First-principles data

SevenNet-l3i5 (machine-learned potential) run on HfTi2C3 [I4/mmm] finished: shear modulus (Hill average) = 171.0 GPa, Young's modulus (Hill average) = 414.8 GPa, elastic constant C11 = 462.5 GPa, elastic constant C12 = 150.5 GPa, elastic constant C13 = 107.9 GPa, elastic constant C33 = 510.3 GPa
PBEsol run on Al2CGe [P63/mmc, #194] finished: shear modulus (Hill average) = 74.39 GPa, Young's modulus (Hill average) = 186.3 GPa, elastic constant C11 = 283.9 GPa, elastic constant C12 = 91.22 GPa, elastic constant C13 = 18.01 GPa, elastic constant C33 = 308.9 GPa
PBEsol run on beta-cristobalite silica [I-42d, #122], -4.5% biaxial strain in the (110) plane finished: shear modulus (Hill average) = 24.84 GPa, Young's modulus (Hill average) = 57.82 GPa, energy relative to the unstrained cell = 16.49 meV/atom, mean in-plane stress, positive in tension = -3.857 GPa, Poisson's ratio (Hill average) = 0.164; vs lab value: unstrained SiO2 (amorphous): shear modulus 32 GPa (293 K), Poisson's ratio 0.17; unstrained SiO2 (amorphous, fused quartz): Young's modulus 70 GPa
PET-OMAD-S (machine-learned potential) run on ordered Ta0.25Nb0.75P [C2, #5] finished: shear modulus (Hill average) = 97.24 GPa, Young's modulus (Hill average) = 247.8 GPa, highest zone-centre vibration of the computed cell = 390.8 cm⁻¹, energy of mixing from NbP and TaP in the I41md structure = -1.808 meV/atom, Poisson's ratio (Hill average) = 0.274, longitudinal speed of sound in a polycrystal = 6.332 km/s
PBEsol run on PbCN2 [R-3m] finished: shear modulus (Hill average) = 18.66 GPa, Young's modulus (Hill average) = 51.03 GPa, elastic constant C11 = 78.55 GPa, elastic constant C12 = 41.61 GPa, elastic constant C13 = 56.47 GPa
PBEsol run on zinc blende aluminum phosphide [F-43m, #216] finished: shear modulus (Hill average) = 45.99 GPa, Young's modulus (Hill average) = 117.3 GPa, elastic constant C11 = 128.3 GPa, elastic constant C12 = 66.16 GPa, elastic constant C44 = 59.80 GPa, Poisson's ratio (Hill average) = 0.275
PET-OMAD-S (machine-learned potential) run on TaW [Pm-3m] finished: shear modulus (Hill average) = 59.06 GPa, Young's modulus (Hill average) = 163.3 GPa, highest zone-centre vibration of the computed cell = 200.5 cm⁻¹, energy of mixing from W and Ta in the Im-3m structure = -74.39 meV/atom, Poisson's ratio (Hill average) = 0.383, longitudinal speed of sound in a polycrystal = 4.120 km/s
PET-OMAD-S (machine-learned potential) run on zircon-type scandium arsenate [I41/amd, #141] finished: shear modulus (Hill average) = 70.13 GPa, Young's modulus (Hill average) = 181.7 GPa, elastic constant C11 = 240.8 GPa, elastic constant C12 = 56.27 GPa, elastic constant C13 = 109.8 GPa, elastic constant C33 = 347.4 GPa
PET-MAD-S 1.6 (machine-learned potential) run on Al4P3N [R3m, #160] finished: shear modulus (Hill average) = 50.93 GPa, Young's modulus (Hill average) = 129.9 GPa, elastic constant C11 = 157.6 GPa, elastic constant C12 = 69.19 GPa, elastic constant C13 = 48.78 GPa, elastic constant C33 = 223.5 GPa
PBEsol run on B1 lithium bromide finished: shear modulus (Hill average) = 19.14 GPa, Young's modulus (Hill average) = 47.07 GPa, elastic constant C11 = 52.99 GPa, elastic constant C12 = 17.03 GPa, elastic constant C44 = 19.95 GPa, highest zone-centre vibration of the computed cell = 205.9 cm⁻¹; vs lab value: shear modulus 14.7 GPa (rock salt, 300 K, Hill average of single-crystal elastic constants, ultrasonic pulse), Young's modulus 37.67 GPa (NaCl structure, polycrystal, 298 K, Voigt-Reuss-Hill average of single-crystal constants, from single-crystal elastic constants), C11 39.4 GPa (single crystal, 298 K), C12 18.8 GPa (single crystal, 298 K), C44 19.1 GPa (single crystal, 298 K)
PET-OMAD-S (machine-learned potential) run on zinc blende gallium nitride finished: shear modulus (Hill average) = 100.0 GPa, Young's modulus (Hill average) = 253.0 GPa, elastic constant C11 = 260.4 GPa, elastic constant C12 = 138.8 GPa, elastic constant C44 = 139.6 GPa, Poisson's ratio (Hill average) = 0.265; vs lab value: C11 285 GPa (4.7 K, picosecond acoustics); GaN (F-43m): Young's modulus 293 GPa (film, Berkovich nanoindentation), C12 149 GPa (film, 515 nm, 295 K, surface Brillouin scattering), C44 157.7 GPa (film, 515 nm, 295 K, surface Brillouin scattering); GaN (P63mc): shear modulus 120 GPa (isotropic average); GaN (wurtzite, P63mc): Poisson's ratio 0.23
EAM (force field) run on W4Ti [R-3m] finished: shear modulus (Hill average) = 126.6 GPa, Young's modulus (Hill average) = 322.9 GPa, elastic constant C11 = 422.0 GPa, elastic constant C12 = 159.8 GPa, elastic constant C13 = 143.6 GPa, elastic constant C33 = 417.2 GPa
PBEsol run on half-Heusler lithium zinc phosphide, at 6 GPa finished: shear modulus (Hill average) = 63.31 GPa, Young's modulus (Hill average) = 155.5 GPa, elastic constant C11 = 165.7 GPa, elastic constant C12 = 60.29 GPa, elastic constant C44 = 71.56 GPa
PET-OMAD-S (machine-learned potential) run on NaInSe2 [C2/m] finished: shear modulus (Hill average) = 22.95 GPa, Young's modulus (Hill average) = 57.93 GPa, highest zone-centre vibration of the computed cell = 198.9 cm⁻¹, Poisson's ratio (Hill average) = 0.262, longitudinal speed of sound in a polycrystal = 3.718 km/s, transverse speed of sound in a polycrystal = 2.110 km/s
PET-OMAD-S (machine-learned potential) run on tetragonal barium molybdate, at 12 GPa finished: shear modulus (Hill average) = 23.46 GPa, Young's modulus (Hill average) = 65.78 GPa, elastic constant C11 = 153.4 GPa, elastic constant C12 = 128.4 GPa, elastic constant C13 = 89.00 GPa, elastic constant C33 = 118.4 GPa
PET-MAD-S 1.6 (machine-learned potential) run on Zr2VCN2 [P3m1, #156] finished: shear modulus (Hill average) = 148.5 GPa, Young's modulus (Hill average) = 366.7 GPa, elastic constant C11 = 417.6 GPa, elastic constant C12 = 136.0 GPa, elastic constant C13 = 141.8 GPa, elastic constant C33 = 401.1 GPa
PBEsol run on NaCl-type barium selenide, -1% biaxial strain in the (001) plane finished: shear modulus (Hill average) = 23.44 GPa, Young's modulus (Hill average) = 59.63 GPa, energy relative to the unstrained cell = 2.601 meV/atom, mean in-plane stress, positive in tension = -1.110 GPa, Poisson's ratio (Hill average) = 0.272
PBEsol run on zinc-blende GaAs [F-43m], -2.4% uniaxial strain along [110] finished: shear modulus (Hill average) = 43.35 GPa, Young's modulus (Hill average) = 108.8 GPa, energy relative to the unstrained cell = 5.028 meV/atom, uniaxial stress, positive in tension = -2.905 GPa, Poisson's ratio (Hill average) = 0.255; vs lab value: unstrained GaAs (F-43m): shear modulus 46.6 GPa, Young's modulus 118 GPa, Poisson's ratio 0.24
PBEsol run on ordered InSb0.5As0.5 [P-4m2, #115] finished: shear modulus (Hill average) = 22.03 GPa, Young's modulus (Hill average) = 57.39 GPa, highest zone-centre vibration of the computed cell = 196.7 cm⁻¹, energy of mixing from InAs and InSb in the F-43m structure = 21.21 meV/atom, Poisson's ratio (Hill average) = 0.303, longitudinal speed of sound in a polycrystal = 3.716 km/s
PBEsol run on ordered In0.5Al0.5N [R-3m, #166], on the lattice of ScAlN2 finished: shear modulus (Hill average) = 167.1 GPa, Young's modulus (Hill average) = 418.9 GPa, elastic constant C11 = 500.5 GPa, elastic constant C12 = 173.2 GPa, elastic constant C13 = 163.5 GPa
MACE-MPA-0 (machine-learned potential) run on RhNiTi2 [P4/mmm, #123] finished: shear modulus (Hill average) = 32.01 GPa, Young's modulus (Hill average) = 89.78 GPa, elastic constant C11 = 172.9 GPa, elastic constant C12 = 126.6 GPa, elastic constant C13 = 154.1 GPa, elastic constant C33 = 194.5 GPa
PET-OMAD-S (machine-learned potential) run on HfWRuC [P-6m2, #187] finished: shear modulus (Hill average) = 101.2 GPa, Young's modulus (Hill average) = 267.3 GPa, elastic constant C11 = 408.7 GPa, elastic constant C12 = 144.7 GPa, elastic constant C13 = 170.0 GPa, elastic constant C33 = 466.9 GPa
PBEsol run on ScAl2N3 [I-4m2, #119], -0.5% uniaxial strain along [110] finished: shear modulus (Hill average) = 69.25 GPa, Young's modulus (Hill average) = 184.1 GPa, energy relative to the unstrained cell = 0.108 meV/atom, uniaxial stress, positive in tension = -0.573 GPa, Poisson's ratio (Hill average) = 0.330
PBEsol run on ordered Cd0.25Zn0.75S [Cm, #8] finished: shear modulus (Hill average) = 28.00 GPa, Young's modulus (Hill average) = 74.42 GPa, Poisson's ratio (Hill average) = 0.329, longitudinal speed of sound in a polycrystal = 4.994 km/s, transverse speed of sound in a polycrystal = 2.522 km/s
PBEsol run on rock salt lithium hydride, at 20 GPa finished: shear modulus (Hill average) = 83.34 GPa, Young's modulus (Hill average) = 194.9 GPa, elastic constant C11 = 238.2 GPa, elastic constant C12 = 28.12 GPa, elastic constant C44 = 71.36 GPa; vs lab value: LiH (Fm-3m) at ambient pressure: shear modulus 35 GPa (polycrystal, 298 K, 7Li isotope, ultrasound), Young's modulus 77.6 GPa (polycrystal, 298 K, 7Li isotope, ultrasound), C11 67.2 GPa (single crystal, 298 K, 7Li isotope, adiabatic), C12 15.4 GPa (single crystal, 298 K, 7Li isotope, adiabatic), C44 42.4 GPa (single crystal, ultrasonic sound velocity)
PET-OMAD-S (machine-learned potential) run on fluorite-type CuAl2 [Fm-3m] finished: shear modulus (Hill average) = 53.57 GPa, Young's modulus (Hill average) = 136.1 GPa, elastic constant C11 = 159.1 GPa, elastic constant C12 = 68.90 GPa, elastic constant C44 = 60.08 GPa, Poisson's ratio (Hill average) = 0.271; vs lab value: CuAl2 (I4/mcm): shear modulus 41.4 GPa (4.2 K, ultrasonic pulse-echo), Poisson's ratio 0.34; CuAl2 (theta phase, I4/mcm): Young's modulus 109.9 GPa (4.2 K, pulse-echo-overlap ultrasound)
PBEsol run on SrHgO2 [R-3m, #166], -1.5% biaxial strain in the (0001) plane finished: shear modulus (Hill average) = 14.19 GPa, Young's modulus (Hill average) = 39.78 GPa, elastic constant C11 = 81.83 GPa, elastic constant C12 = 39.25 GPa, elastic constant C13 = 55.76 GPa
Stillinger-Weber (force field) run on ordered Zn0.5Hg0.5Se0.5Te0.5 [R3m, #160] finished: shear modulus (Hill average) = 19.13 GPa, Young's modulus (Hill average) = 51.47 GPa, elastic constant C11 = 77.23 GPa, elastic constant C12 = 41.55 GPa, elastic constant C13 = 42.50 GPa, elastic constant C33 = 94.40 GPa
PET-OMAD-S (machine-learned potential) run on Ni3Pb [Pm-3m, #221] finished: shear modulus (Hill average) = 60.78 GPa, Young's modulus (Hill average) = 162.0 GPa, elastic constant C11 = 224.8 GPa, elastic constant C12 = 129.9 GPa, elastic constant C44 = 71.72 GPa, Poisson's ratio (Hill average) = 0.333
PBEsol run on zinc-blende GaSb [F-43m], -3.6% biaxial strain in the (001) plane finished: shear modulus (Hill average) = 31.47 GPa, Young's modulus (Hill average) = 80.89 GPa, energy relative to the unstrained cell = 21.75 meV/atom, mean in-plane stress, positive in tension = -3.496 GPa, Poisson's ratio (Hill average) = 0.285, longitudinal speed of sound in a polycrystal = 4.245 km/s; vs lab value: unstrained GaSb (F-43m): shear modulus 34.2 GPa (isotropic average of measured elastic constants), Poisson's ratio 0.248 (isotropic average of measured elastic constants), longitudinal speed of sound 4.3 km/s; unstrained GaSb (zincblende, F-43m): Young's modulus 88 GPa (isotropic polycrystal average)
LDA run on NaSnAs [P63mc, #186] finished: shear modulus (Hill average) = 19.12 GPa, Young's modulus (Hill average) = 47.98 GPa, elastic constant C11 = 75.59 GPa, elastic constant C12 = 19.83 GPa, elastic constant C13 = 19.50 GPa, elastic constant C33 = 38.86 GPa
PET-OMAD-S (machine-learned potential) run on barium hexafluorosilicate [R-3m, #166] finished: shear modulus (Hill average) = 26.40 GPa, Young's modulus (Hill average) = 68.55 GPa, elastic constant C11 = 96.70 GPa, elastic constant C12 = 38.10 GPa, elastic constant C13 = 28.97 GPa, elastic constant C33 = 126.5 GPa